Calculated properties

Formula & Space group & Case & measured & Method & Remark & Calculated band gap [eV] \\
\hline
CaBe2Ge2-type ThNi$_{2}$P$_{2}$ & - & - & - & r2SCAN meta-GGA & - & 0.00 \\
HgCdS2 & R-3m & - & - & HSE06 hybrid DFT & - & 1.66 \\
YSeS & P2$_{1}$/c & - & - & r2SCAN+rVV10 & - & 0.00 \\
HfGeO4 & I41/a & - & - & HSE06 hybrid DFT & - & 6.21 \\
Na$_{2}$Ba$_{2}$TeF$_{4}$ & Cmmm & - & - & HSE06 hybrid DFT & - & 3.70 \\
LiTe & Imm2 & - & - & r2SCAN+rVV10 & - & 0.00 \\
Ga2S3 & R3m & - & Ga2S3 (Cc): band gap 3.2 eV & HSE06 hybrid DFT & - & 2.59 \\
CdZnGe$_{2}$O$_{6}$ & R$\bar{3}$ & - & - & HSE06 hybrid DFT & - & 3.85 \\
SmHg$_{2}$ & P6/mmm & - & - & r2SCAN meta-GGA & 4f levels left out & 0.00 \\
CdAs$_{2}$O$_{6}$ & P$\bar{3}$1m & - & - & HSE06 hybrid DFT & - & 4.16 \\
CdHSI & Pmn21 & - & - & DD-r2SCANH with spin-orbit coupling & - & 2.76 \\
Tl3InCl4 & R-3m & - & - & HSE06 hybrid DFT & - & 2.32 \\
K$_{3}$Au$_{3}$As$_{2}$ & R$\bar{3}$m & - & - & HSE06 hybrid DFT & - & 1.61 \\
Ni$_{3}$TeO$_{6}$ & R3 & - & band gap 2.6 eV (single crystal, optical transmittance) & r2SCAN+U & - & 2.37 \\
NiSe$_{6}$Br$_{2}$ & P$\bar{1}$ & - & - & HSE06 hybrid DFT & - & 1.78 \\
barium monoferrite (BaFe2S4) & I4/m & - & - & r2SCAN meta-GGA & - & 1.25 \\
Sr$_{4}$SiI$_{4}$ & C2/m & start: r²SCAN & - & GW (G₀W₀@r2SCAN) & - & 1.44 \\
anti-Ruddlesden-Popper Ba4Sb2O & I4/mmm & - & - & G0W0 with spin-orbit coupling & - & 1.37 \\
Ba$_{3}$Si$_{2}$O$_{4}$Te$_{3}$ & R3m & - & - & HSE06 hybrid DFT & - & 2.82 \\
TlSbS$_{2}$ & R3 & - & TlSbS2 (P-1): band gap 1.56 eV (300 K, indirect, reflectivity) & r2SCAN+rVV10 & - & 1.06 \\
CrVO4-type InPO$_{4}$ & - & - & band gap 4.5 eV (orthorhombic) & evGW0 & - & 5.73 \\
Nd$_{8}$Ti$_{8}$O$_{19}$Se$_{9}$ & C2/m & - & - & HSE06 hybrid DFT & 4f levels left out & 1.43 \\
BiSCl & Pnma & - & band gap 1.9 eV (powder) & HSE06 hybrid DFT & - & 2.74 \\
SnICl$_{2}$ & P$\bar{1}$ & - & - & HSE06 hybrid DFT & - & 2.58 \\
MnGeS2 & P4/mmm & - & - & HSE06 hybrid DFT & - & 0.00 \\
KSnBiAs$_{2}$ & R3m & - & - & HSE06 hybrid DFT & - & 0.47 \\
OsBe2Si2 & R-3m & - & - & r2SCAN meta-GGA & - & 0.00 \\
stannite Cu$_{2}$MgSnSe$_{4}$ & - & - & - & HSE06 hybrid DFT & - & 0.98 \\
SbSBr & Pnma & - & band gap 2.22 eV & HSE06+D3 & - & 2.33 \\
Cs3Rb(TeO3)2 & P321 & - & - & HSE06 hybrid DFT & - & 4.65 \\
CsIrS2 & P6_3/mmc, hexagonal & - & - & HSE06 hybrid DFT & - & 2.24 \\
ZrSiTe & P4/nmm & - & - & rev-vdW-DF2 & - & 0.00 \\